When Cs₂AgYF₆ in Fm-3m is calculated with HSE06 (remark: without LO-TO splitting), the top zone-centre optical mode is 483 cm⁻¹.
When LiLuO₂ in I4₁/amd is calculated with r²SCAN (remark: without LO-TO splitting), the top zone-centre optical mode is 526 cm⁻¹.
In experiments on GaSb (zinc blende, F-43m), the highest zone-centre phonon is 225.6 cm⁻¹ (Raman scattering). We ran HSE06+D3 on wurtzite GaSb in P63mc (remark: without LO-TO splitting) and found that its top zone-centre optical mode is 238 cm⁻¹.
We ran r²SCAN on Li4(BH4)Cl3 in Cc (remark: without LO-TO splitting) and found that its top zone-centre optical mode is 2480 cm⁻¹.
When Li3BiBr6 in P31m is calculated with r²SCAN (remark: without LO-TO splitting), the top zone-centre optical mode is 336 cm⁻¹.
We ran r²SCAN on β-PbO (remark: without LO-TO splitting) and found that its top zone-centre optical mode is 451 cm⁻¹.
We ran r2SCAN+rVV10 on β-TeI in C2/m (remark: without LO-TO splitting) and found that its top zone-centre optical mode is 168 cm⁻¹.
When NbSbO₄ in Cc is calculated with r²SCAN (remark: without LO-TO splitting), the top zone-centre optical mode is 897 cm⁻¹.
When MgBeF4 in Cmcm is calculated with r2SCAN+rVV10 (remark: without LO-TO splitting), the top zone-centre optical mode is 959 cm⁻¹.
When KNa₂B₃O₆ in C2/c is calculated with r²SCAN (remark: without LO-TO splitting), the top zone-centre optical mode is 1564 cm⁻¹.
When α-Li₃BN₂ is calculated with r2SCAN+rVV10 (remark: without LO-TO splitting), the top zone-centre optical mode is 1725 cm⁻¹.
When KNO3 in Pmmn is calculated with r²SCAN (remark: without LO-TO splitting), the top zone-centre optical mode is 1435 cm⁻¹.
We ran r²SCAN on KNaSiF₆ in F-43m (remark: without LO-TO splitting) and found that its top zone-centre optical mode is 720 cm⁻¹.
When PbCdCl₄ in I4₁/a is calculated with r2SCAN+rVV10 (remark: without LO-TO splitting), the top zone-centre optical mode is 267 cm⁻¹.
When La2O(IO3)(IO4) in Pca21 is calculated with r2SCAN+D4 (remark: without LO-TO splitting), the top zone-centre optical mode is 797 cm⁻¹.
We ran r²SCAN on BeP₂N₄ in R-3 (remark: without LO-TO splitting) and found that its top zone-centre optical mode is 1190 cm⁻¹.